Computed values

Calculations on Heusler MnFe2Si ([111] axis strained uniaxially by -2.4%) with MACE-MPA-0 (machine-learned potential) yield a volume of 10.7 Å³ per atom. As measured, unstrained MnFe2Si (Fm-3m) has a volume of 10.92 Å³/atom (diffraction).
With PET-OMat-S (machine-learned potential), we obtain for cubic NbMn2Al (space group No. 225) a volume of 13.6 Å³ per atom.
Calculations on orthorhombic CoNi2Si6 (space group No. 71) (under biaxial strain of +1.5% in the (001) plane) with RPBE (remark: doubtful: it includes the strain energy of another functional's geometry) yield an energy relative to the unstrained cell of -7.248 meV/atom.
With DFT (PBEsol), we obtain for Ba8As4OH2 (space group I4/mmm) (on the lattice of Ba8Sb4OH2) a shear modulus (Hill average) of 10.37 GPa, a Young's modulus (Hill average) of 27.31 GPa, an elastic constant C11 of 37.45 GPa, an elastic constant C12 of 31.00 GPa and an elastic constant C13 of 10.42 GPa.
With DFT (PBEsol), we obtain for tetragonal SrMnSi2 (space group No. 139) (at 4 GPa) a magnetic moment of 0.49 μB per atom.
With GFN1-xTB (tight binding), we obtain for trigonal TaSi4C3Ge2 (space group No. 156) a volume of 14.6 Å³ per atom.
Calculations on GaAl4P5 (space group I-4m2) (-0.5% biaxial strain in the (001) plane) with HSE06 hybrid DFT yield a calculated smallest direct gap of 2.479 eV.
With DFT (PBE), we obtain for orthorhombic YCoB4 (space group No. 55) a volume of 9.5 Å³ per atom.
Calculations on In2GaAlSb4 (space group Pm) with DFT (PBE) yield a lattice constant a of 6.434 Å, a lattice constant b of 4.539 Å, a lattice constant c of 9.096 Å, a density of 5.085 g/cm³ and a mean distance to the nearest neighbour of 2.735 Å.
With r2SCAN meta-GGA, we obtain for cubic ScGe2TaO6 (space group No. 225) (at 4.5 GPa) (remark: doubtful) a hole mass (harmonic mean over directions) of 1.555 m_e.
Calculations on cubic KCaWNbO6 (space group No. 216) with TPSS yield a calculated band gap of 0.00 eV.
With LDA (VWN), we obtain for rhombohedral Ca2N (space group No. 166) a density of states within about 0.2 eV of the Fermi level of 0.309 states/eV per atom and a mean Fermi velocity of 4.485 10⁵ m/s.